GaAlPAs (P3m1); GW (G₀W₀@PBE); calculated energy band gap 1.7 eV
tetragonal Sc2FeGa4Ge2 (I4/mmm); DFT-LDA; calculated energy band gap 0.0 eV
tetragonal Y2CuZn4Ga3 (P-4m2); HSE06 hybrid DFT; calculated energy band gap 0.0 eV
trigonal HfZr3Sb2P2 (P3m1), -1.5% biaxial strain parallel to (10-10), zero out-of-plane strain; HSE06 hybrid DFT; calculated energy band gap 0.0 eV
orthorhombic Sr2HgAsSb (Cmc2_1), (001) biaxial strain, ε = +1%; HSE06 hybrid DFT; calculated energy band gap 0.4 eV
Sn2ReS3Se3 (Cm); optB86b-vdW; calculated energy band gap 0.0 eV
Cd5SeTe4 (I-4m2); CAM-B3LYP; calculated energy band gap 3.7 eV; vs lab value: Cd5SeTe4 (alloy, F-43m): band gap 1.43 eV (photoluminescence)
rhombohedral BaCoC2O6 (R-3m), opposite spins on successive (10-11) layers; HSE06 hybrid DFT (remark: doubtful: the cells may be in different spin or electronic states, so their differences needn't come from the stated change); calculated energy band gap 4.6 eV
tetragonal UCu2Si2 (I4/mmm); HSEsol; calculated energy band gap 0.0 eV; vs lab value: band gap 0 eV (a metal, no gap)
tetragonal NaBaAgHfS4 (P-42c); TASK; calculated energy band gap 2.7 eV
Fe2B3 (Cmcm); HSE06 hybrid DFT; calculated energy band gap 0.0 eV
monoclinic SiSSe (P2_1/c), -2% [001] uniaxial strain; LC-ωPBE; calculated energy band gap 8.8 eV
monoclinic C2H4N2Se2 (P2_1/c), at the lattice parameters of C2H4N2S2; HSE06+D3; calculated energy band gap 2.6 eV
rhombohedral ordered Cd0.8Zn0.2Se (R-3m); GGA-PBEsol; calculated energy band gap 0.0 eV
tetragonal TiTa2Mo (P4_2/mmc); GGA-PBEsol; calculated energy band gap 0.0 eV
rhombohedral BaScB2O6 (R-3), +1% [1-100] uniaxial strain; r2SCAN-L; calculated energy band gap 0.0 eV
CuAl2O4 spinel, +1% [001] uniaxial strain; TPSS; calculated energy band gap 0.0 eV
tetragonal LaAgIn5 (P4/mmm), -2.25% biaxial strain parallel to (001), zero out-of-plane strain; MS-B86bl; calculated energy band gap 0.0 eV
monoclinic Cu2HgSnSSe3 (Cm), -0.5% [001] uniaxial strain; SCAN; calculated energy band gap 0.0 eV
Ba2MnZn2As2O2 (I4/mmm), spins ferromagnetic; DFT-LDA; calculated energy band gap 0.0 eV
C6H14Cl4CoN2 (P21/c); B1WC; calculated energy band gap 3.8 eV
NiAs-type NbS, at 7.5 GPa; GGA-PBEsol; calculated energy band gap 0.0 eV
rhombohedral Nb2Co3Zn2 (R-3m), ferromagnetically ordered; r2SCAN-L; calculated energy band gap 0.0 eV
ZnLi2SiTe4 (I-42m); GGA-PBEsol; calculated energy band gap 0.9 eV